Simulation summary

L12 Ni3Fe (Pm-3m), +2.4% biaxial strain in the (001) plane, other dimensions held; HSE06 (remark: without LO-TO splitting); highest-frequency Γ mode without LO–TO splitting 280 cm^-1
CuScCl4 (I-4); vdW-DF-cx (remark: without LO-TO splitting); highest-frequency Γ mode without LO–TO splitting 369 cm^-1
V4Co4SiGe3 (P-43m), at 16 GPa; PBEsol (remark: without LO-TO splitting); highest-frequency Γ mode without LO–TO splitting 431 cm^-1
Sn3C (Imm2); PET-OMat-S (machine-learned potential) (remark: without LO-TO splitting); highest-frequency Γ mode without LO–TO splitting 1485 cm^-1
MgTaRu2 (P4/mmm); MACE-MPA-0 (machine-learned potential) (remark: without LO-TO splitting); highest-frequency Γ mode without LO–TO splitting 310 cm^-1
half-Heusler HfPtGe, +2.4% uniaxial strain parallel to [001]; r²SCAN (remark: without LO-TO splitting); highest-frequency Γ mode without LO–TO splitting 181 cm^-1
1T-HfSe2 (P-3m1), at 3 GPa; r2SCAN+D3(BJ) (remark: without LO-TO splitting); highest-frequency Γ mode without LO–TO splitting 230 cm^-1
CdI2-type SiS2; r2SCAN+D3(BJ) (remark: without LO-TO splitting); highest-frequency Γ mode without LO–TO splitting 579 cm^-1; vs experiment: SiS2 (bulk chain structure of edge-sharing tetrahedra, Ibam): highest zone-centre phonon = 630 cm⁻¹ (Raman)
Li2CdGeS3Se (Cm); HSE06 (remark: without LO-TO splitting); highest-frequency Γ mode without LO–TO splitting 389 cm^-1
Ca2HfZrAs4 (P2/m), cell parameters taken from Ca2HfZrP4; PBEsol (remark: without LO-TO splitting); highest-frequency Γ mode without LO–TO splitting 282 cm^-1
AgAuSn (R-3m); PBEsol (remark: without LO-TO splitting); highest-frequency Γ mode without LO–TO splitting 180 cm^-1
Y4AuZn (P4/mmm); SevenNet-0 (machine-learned potential) (remark: without LO-TO splitting); highest-frequency Γ mode without LO–TO splitting 138 cm^-1
CoPdAg2In (P3m1); r²SCAN (remark: without LO-TO splitting); highest-frequency Γ mode without LO–TO splitting 215 cm^-1
CuAlSnS4 (I-4), on the lattice of CuAlSnSe4; HSE06 (remark: without LO-TO splitting); highest-frequency Γ mode without LO–TO splitting 383 cm^-1
BaPt2Ga2 (I4/mmm); SevenNet-0 (machine-learned potential) (remark: without LO-TO splitting); highest-frequency Γ mode without LO–TO splitting 160 cm^-1
Y2Hf2O7 pyrochlore; PBEsol (remark: without LO-TO splitting); highest-frequency Γ mode without LO–TO splitting 787 cm^-1
ZnS (P3m1), +1.8% shear strain between [0001] and [1-100]; PBEsol (remark: without LO-TO splitting); highest-frequency Γ mode without LO–TO splitting 339 cm^-1; vs experiment: unstrained ZnS (F-43m): highest zone-centre phonon = 278 cm⁻¹ (at 16 K, by Raman scattering)
ZnCd3SSe2Te (Cm), +1% uniaxial strain parallel to [010]; Stillinger-Weber (force field) (remark: without LO-TO splitting); highest-frequency Γ mode without LO–TO splitting 402 cm^-1
MgGa2SnN4 (I-42m); r²SCAN (remark: without LO-TO splitting); highest-frequency Γ mode without LO–TO splitting 668 cm^-1
ZnIn2 (Cmmm); PBEsol (remark: without LO-TO splitting); highest-frequency Γ mode without LO–TO splitting 132 cm^-1
Al7P6Sb (R3m); SevenNet-l3i5 (machine-learned potential) (remark: without LO-TO splitting); highest-frequency Γ mode without LO–TO splitting 412 cm^-1
Ga4AlAs3N2 (C2), at 16 GPa; HSE06 (remark: without LO-TO splitting); highest-frequency Γ mode without LO–TO splitting 719 cm^-1
ScBiS2 (C2/c), -1.6% uniaxial strain parallel to [010]; r²SCAN (remark: without LO-TO splitting); highest-frequency Γ mode without LO–TO splitting 359 cm^-1
Ca6Mg2C (Fm-3m); PBEsol (remark: without LO-TO splitting); highest-frequency Γ mode without LO–TO splitting 387 cm^-1
CdZn3Hg2S5Se (Cm), cell parameters taken from MgZn3Hg2S5Se; HSE06 (remark: without LO-TO splitting); highest-frequency Γ mode without LO–TO splitting 324 cm^-1
Zn3Ir (I4/mmm); HSEsol (remark: without LO-TO splitting); highest-frequency Γ mode without LO–TO splitting 211 cm^-1
HfPt2Au (I4/mmm), +1% (001) biaxial strain; r²SCAN (remark: without LO-TO splitting); highest-frequency Γ mode without LO–TO splitting 147 cm^-1
Ce2Ru2Zn (Immm), cell parameters taken from La2Ru2Zn; PBEsol (remark: without LO-TO splitting); highest-frequency Γ mode without LO–TO splitting 231 cm^-1
Ag2ZnSnS4 (I-42m), +1% (110) biaxial strain; r²SCAN (remark: without LO-TO splitting); highest-frequency Γ mode without LO–TO splitting 335 cm^-1
Sn2GeSi (Pmm2); AM05 (remark: without LO-TO splitting); highest-frequency Γ mode without LO–TO splitting 339 cm^-1
NbPd2 (Immm), at 6 GPa; r²SCAN (remark: without LO-TO splitting); highest-frequency Γ mode without LO–TO splitting 206 cm^-1
2H delafossite YCuO2, +1.6% uniaxial strain parallel to [0001]; r2SCAN+D3(BJ)-ATM (remark: without LO-TO splitting); highest-frequency Γ mode without LO–TO splitting 718 cm^-1